Calculated properties

1. copper(I) bromide (#129), same cell size and shape as CuI: PET-MAD-S 1.6+D3(BJ) (machine-learned potential) frequency of the lowest Γ-point optical mode (negative values denote imaginary frequencies) -26.54 cm⁻¹
2. Sc2Ge2Se5 (#164): LDA (VWN) direction-averaged hole mass m_h (harmonic mean) 0.816 m0
3. Ga6Te3Se2S, sheet: PBE length of lattice vector a 6.842 Å, mean distance to the closest neighbouring atom 2.516 Å, z_max − z_min of the atomic positions 4.955 Å, distance from tellurium to the closest atom in its first coordination shell 2.652 Å, maximum first-shell bond length around tellurium 2.653 Å
4. MgPb3O4 (#107), +1.5% equibiaxial strain in (001): GLLB-SC calculated electronic band gap 4.05 eV
5. CuScF4 (#166): SevenNet-0 (machine-learned potential) elastic stiffness c11 120.4 GPa, elastic stiffness c12 72.96 GPa, elastic stiffness c13 47.56 GPa, elastic stiffness c33 81.97 GPa, elastic stiffness c44 -122.1 GPa
6. ordered Mg0.25Cd0.5Zn0.25S (#156): PW91 calculated electronic band gap 1.63 eV
7. CoPtPdRu (#47), same cell size and shape as CoPtPdNi: LDA (VWN) net magnetic moment μ 0.47 μ_B/atom
8. cubic cesium germanium tribromide: PBE volume 35.1 Å³/atom
9. ordered Al0.75Ga0.25Sb (#215), 3 GPa: PET-OMat-S (machine-learned potential) volume 28.6 Å³/atom
10. In2AlAs3 (#119): PET-MAD-S 1.6 (machine-learned potential) shear modulus (VRH average) 29.96 GPa, E_VRH 77.17 GPa, elastic stiffness c11 105.9 GPa, elastic stiffness c12 28.15 GPa, elastic stiffness c13 47.69 GPa, elastic stiffness c33 87.20 GPa
11. ordered GaTe0.25Se0.5S0.25 (#156): PBE+D3 ΔH_f -0.58 eV atom⁻¹
12. CsLuC2O6 (#15): SevenNet-0 (machine-learned potential) frequency of the lowest Γ-point optical mode (negative values denote imaginary frequencies) 18.42 cm⁻¹
13. ordered Mg0.5Cd0.5S (#122): PBEsol ε_s 7.9
14. CsCoMo2O8 (#2): r2SCAN net magnetic moment μ 0.00 μ_B/atom
15. ordered GeS0.25Se0.5Te0.25 (#6): rev-vdW-DF2 length of lattice vector a 4.450 Å, unit-cell edge length b 3.919 Å, cell parameter along the c axis 11.07 Å, theoretical density 5.230 g/cm^3, mean distance to the closest neighbouring atom 2.560 Å, angle between the a and c axes of the conventional cell 90.65 °
16. BiSb3Te6, atomically thin sheet, biaxial in-plane strain ε = +2%: PBE direction-averaged hole mass m_h (harmonic mean) 0.533 m0, strain-induced change in total energy 5.109 meV/atom, avg. in-plane σ_2D (tension > 0) 1.319 N/m
17. BC2N (P2221): PBE effective mass of electrons 0.42 m0
18. FePI (#31), uniaxial ε_[010] = +2%, ε_⊥ = 0: PBEsol mean distance to the closest neighbouring atom 2.362 Å
19. Sn2SSe, sheet, +3.2% uniaxial strain in its plane, at right angles to a shortest lattice vector: HSE06@PBE ionization potential 4.69 eV
20. K2PbSnF6 (#123): mBJ effective mass of electrons 0.60 m0
21. rock-salt ScAs (Fm-3m), -2% biaxial strain in the (001) plane: LDA frequency of the lowest Γ-point optical mode (negative values denote imaginary frequencies) 249.0 cm⁻¹
22. InMnH3 (#160): PBEsol calculated electronic band gap 0.00 eV
23. ordered Ti2In0.5Al0.5N (#187), +2.4% equibiaxial strain in (11-20): PBEsol volume 13.9 Å³/atom
24. hcp gold, +0.5% equibiaxial strain in (11-20): SevenNet-l3i5 (machine-learned potential) volume 18.2 Å³/atom [experiment: unstrained Au (P63/mmc): volume 17.77 Å³/atom (diffraction)]
25. AgAuClI (#25): PBE+D3(BJ) length of lattice vector a 4.021 Å, unit-cell edge length b 4.384 Å, cell parameter along the c axis 5.798 Å, theoretical density 7.590 g/cm^3, mean distance to the closest neighbouring atom 2.674 Å
26. ordered Bi2S1.5Te1.5 (#160), +1.5% equibiaxial strain in (001): PBE+D3(BJ) lattice strain perpendicular to the (001) planes -1.769 %
27. ordered Ga0.2Al0.8P0.8As0.2 (#160), 2 GPa: LDA direction-averaged hole mass m_h (harmonic mean) 0.317 m0
28. InGaSSe, sheet: PBEsol (remark: doubtful) electron affinity 4.43 eV
29. hafnium nitride (#194), under uniaxial strain of +2.4% in the [0001] direction: PBEsol ⟨ε_⊥⟩ -0.468 %
30. ordered Ge1.5Si1.5N4 (#174), -3% equibiaxial strain in (0001): HSE06@PBE calculated minimum direct band gap 5.010 eV
31. Pd3IrPt2Ge3 (#6), -1.5% equibiaxial strain in (010): r2SCAN (remark: doubtful) strain-induced change in total energy 4.524 meV/atom
32. TiRuCoNi (#216): PBEsol average DOS within approximately ±0.2 eV of the Fermi level 0.845 states/eV per atom, mean Fermi speed 1.561 10⁵ m/s, spin polarization P close to the Fermi level -65.47 %, highest spin magnetic moment among all atomic sites 1.851 Bohr magnetons